{"formula": "monoclinic Cu₂Se₃Si (010) surface", "sg": "Cc, No. 9", "case": "5.8 Å film", "xc": "GGA-PBEsol", "E_vac − E_F [eV]": 5.30}
{"formula": "rhombohedral MgPd₂Sr (112̄0) surface", "sg": "R3̄m, No. 166", "case": "9.0 Å film", "xc": "HSE03", "theoretical E_gap [eV]": 0.00}
{"formula": "monoclinic I₂O₄Pb₃Te", "sg": "C2, No. 5", "case": "point defect Va_O (q = 0), 30-atom cell, from the pure elements", "xc": "HSE06", "remark": "doubtful: it includes the strain energy of another functional's geometry", "defect formation enthalpy ΔH_f [eV]": 2.91}
{"formula": "rhombohedral Ag₂Al₃Cu₂", "sg": "R3m, No. 160", "xc": "MS-PBEl", "average DOS within approximately ±0.4 eV of the Fermi level [states/eV per atom]": 0.276}
{"formula": "NaCl-type barium telluride", "xc": "HSEsol+SOC", "average volume per atom [Å^3/atom]": 42.2, "measured": "volume 42.62 Å³/atom (diffraction)"}
{"formula": "trigonal Ge₂LaNi₂Zr", "sg": "P3̄m1, No. 164", "case": "point defect Ni_La (q = 0), 24-atom cell, from the pure elements", "xc": "GGA-PBEsol", "defect formation enthalpy ΔH_f [eV]": 3.89}
{"formula": "tetragonal NbTiV", "sg": "P4/nmm, No. 129", "xc": "SCAN+rVV10", "average DOS within approximately ±0.2 eV of the Fermi level [states/eV per atom]": 1.465}
{"formula": "orthorhombic Ca₂Na₃O₆Ta (001) surface", "sg": "Fddd, No. 70", "case": "4.9 Å film", "xc": "r2SCAN+rVV10", "E_vac − E_CBM [eV]": 1.06}
{"formula": "MnNaO₆Si₂ clinopyroxene (110) surface", "case": "12.6 Å film", "xc": "HISS", "E_vac − E_CBM [eV]": 4.43}
{"formula": "triclinic C₃GeSiSn", "sg": "P1, No. 1", "xc": "GGA-PBEsol", "formation energy from the elements [eV atom⁻¹]": 0.60}
{"formula": "hexagonal BaBiK", "sg": "P6₃/mmc, No. 194", "xc": "vdW-DF2", "theoretical E_gap [eV]": 0.00}
{"formula": "monoclinic C₄HfNb₅ (100) surface", "sg": "C2/m, No. 12", "case": "6.6 Å film", "xc": "r2SCAN+SOC", "E_vac − E_F [eV]": 4.09}